Calculated properties

| compound | space group | system | functional | theoretical minimum direct band gap [eV] | lab value |
|---|---|---|---|---|---|
| chrysoberyl (Al2BeO4) | - | structure from r2SCAN relaxation | CAM-B3LYP | 11.81 | band gap = 9.0 eV (single crystal, 300 K, estimate from VUV reflection and luminescence excitation spectra) |
| MnGeO3 | Pbca | - | AM05 | 0.43 | - |